Calculated properties

## Cu2FeSnSe4 (I-42m)
r²SCAN results
remark: doubtful: the gap is so narrow that the bands may be crossed or inverted
calculated E_gap: 0.13 eV
experiment: Cu2FeSnSe4 (I-42m): band gap 1.16 eV (nanostructure, UV-vis absorption)

## ordered Hg0.25Mg0.75S0.75Se0.25 (#156)
GGA-PBE results
calculated E_gap: 0.81 eV

## Ba2LaTaO6 (R-3)
RPBE results
calculated E_gap: 3.72 eV

## C1 F1 Na1 O3 Zn1 (#187)
GGA-PBE results
calculated E_gap: 2.01 eV

## ordered W0.5Mo0.5O3 (#11), (001) biaxial strain, ε = +1.5%
HSE06@PBE results
calculated E_gap: 2.94 eV

## Cr3 Li2 Mn1 O8 (#186)
GGA-PBEsol results
calculated E_gap: 0.00 eV

## Ni4 Pd1 (#166), spin-polarized, FM
PW91 results
calculated E_gap: 0.00 eV

## BaCaZr2O6 (Imm2)
PBE0 results
calculated E_gap: 5.95 eV

## Sc3In2N5 (I4/mmm)
HSE06+D3(BJ)-ATM results
calculated E_gap: 1.38 eV

## AlTiTaO6 (P42nm)
RPBE results
calculated E_gap: 2.05 eV

## Au1 In1 Sb2 (#156)
r2SCAN+rVV10 results
calculated E_gap: 0.00 eV

## ordered Ge0.5Si2.5N4 (#82), (110) biaxial strain, ε = +1%
PBEsol+D3(BJ) results
calculated E_gap: 3.28 eV

## HfTi2GeO8 (Imm2)
HSE results
calculated E_gap: 3.05 eV

## WTiO4 (Pmn21), +2.4% shear strain between [010] and [001]
GGA-PBE results
calculated E_gap: 0.00 eV

## InGa2P3 (Imm2)
GW (G0W0@PBE) results
calculated E_gap: 2.07 eV

## Bi1 F1 O1 (#166), (0001) biaxial strain, ε = -2.4%
HSE06@PBE results
calculated E_gap: 4.09 eV
experiment: unstrained Bi1 F1 O1 (P4/nmm): band gap 3.4 eV

## SnGe3Se4 (Pm), -1.5% uniaxial strain along [010]
HSE06@PBE results
calculated E_gap: 1.05 eV

## ZrMo3Te8 (Pm), at 2 GPa
rVV10 results
calculated E_gap: 0.00 eV

## Au2BiInO4 (P-3m1)
vdW-DF-cx results
calculated E_gap: 0.21 eV

## BaH2 (Pnma)
vdW-DF-C09 results
calculated E_gap: 2.71 eV

## ordered Hf0.5Zr0.5SiO4 (#119), uniaxial [001] strain of +3%
HSE06@PBE results
calculated E_gap: 6.74 eV

## ordered Hf0.5Zr0.25Ti0.25O2 (#115), P = 3 GPa
PW91 results
calculated E_gap: 2.31 eV

## Al5 Ga1 Sb6 (#157)
GGA-PBEsol results
calculated E_gap: 0.67 eV

## Cd3 Sb2 (#224)
HSE results
calculated E_gap: 0.00 eV